DFT results

DFT (r2SCAN) predicts that NaNbSe2 (R3m) has an E_f of -1.19 eV/atom.
LAK gives ThCr2Si2-type BaP₂Zn₂ an E_f of -0.81 eV/atom.
optB86b-vdW predicts that I₄Li₂Pb (P3m1, No. 156) has an E_f of -0.95 eV/atom.
DFT (r2SCAN) predicts that Al₂CuNi (Fm3̄m, No. 225) has an E_f of -0.47 eV/atom.
DFT (PBE) predicts that Al₄CaPd₈ (I4/mmm, No. 139) has an E_f of -0.76 eV/atom.
DFT (r2SCAN) predicts that double perovskite BiCs₂F₆Na has an E_f of -2.87 eV/atom.
r2SCAN+rVV10 gives CdHgSe₂ (Pna2₁, No. 33) an E_f of -0.47 eV/atom.
r2SCAN+rVV10 predicts that HgPd₂Sb₂ (P2₁/m, No. 11) has an E_f of -0.32 eV/atom.
r2SCAN+rVV10 gives BiI₂KLi₄ (R3m, No. 160) an E_f of -1.00 eV/atom.
DFT (PBE) predicts that NpOs₂ (Fd3̄m, No. 227) has an E_f of 0.03 eV/atom.
DFT (r2SCAN) gives Fe₄Ni₁₁S₁₆ (P3m1, No. 156) an E_f of -0.48 eV/atom.
r2SCAN+rVV10 gives MnPtTe3 (P-3m1) an E_f of -0.42 eV/atom.
DFT (r2SCAN) gives MgO₆Os₂ (P2₁/c, No. 14) an E_f of -1.53 eV/atom.
DFT (r2SCAN) predicts that CsCuF₅ (Cc, No. 9) has an E_f of -1.90 eV/atom.
DFT (r2SCAN) predicts that C15 Os₂Th has an E_f of -0.25 eV/atom.
r2SCAN+rVV10 gives MnPPd (P4/nmm, No. 129) an E_f of -0.52 eV/atom.
DFT (r2SCAN) predicts that Mo₂NaO₄ (P1̄, No. 2) has an E_f of -2.05 eV/atom.
DFT (r2SCAN) gives B₁₀C₄Ce₃ (Amm2, No. 38) an E_f of -0.49 eV/atom.
DFT (r2SCAN) predicts that Cu₃MnS₄ (P4̄3m, No. 215) has an E_f of -0.46 eV/atom.
hybrid DFT (HSE06) predicts that Ca₄CdMgP₄ (Cm, No. 8) has an E_f of -1.09 eV/atom.
HSEsol predicts that TlAuSe2 (Pmmm) has an E_f of -0.18 eV/atom.
DFT (r2SCAN) gives AlCa₂Ir₂ (C2/c, No. 15) (spin-unpolarized) an E_f of -0.68 eV/atom.
r2SCAN+rVV10 gives Cl₆Hg₂KNa (Pmc2₁, No. 26) an E_f of -1.39 eV/atom.
r2SCANh gives Be₂GeN₄Si (Pm, No. 6) an E_f of -1.09 eV/atom.
r2SCAN+U predicts that CoFe₅O₈ (F4̄3m, No. 216) has an E_f of -1.61 eV/atom.
DFT (r2SCAN) gives Ca6Ni23 (Fm-3m) an E_f of -0.04 eV/atom.
r2SCAN+U gives AlNi₃O₈Zn₂ (P1̄, No. 2) an E_f of -1.66 eV/atom.
DFT (r2SCAN) predicts that Hf₂N₂W (I4/mmm, No. 139) has an E_f of -1.30 eV/atom.
r2SCAN+rVV10 predicts that Br₆TiTl₂ (P4/mnc, No. 128) has an E_f of -1.21 eV/atom.
r2SCAN+rVV10 gives mercury(II) selenide (I4/m, No. 87) an E_f of -0.15 eV/atom. Experimentally, HgSe (F-43m) has a formation enthalpy of -0.24 eV/atom (298 K, thermochemical tables).
DFT (r2SCAN) gives Au₆Co₈Pb₁₃Th₁₃ (R3, No. 146) an E_f of -0.43 eV/atom.
DFT (PBE) predicts that Fe2AlO4 spinel (Fd-3m) has an E_f of -1.74 eV/atom.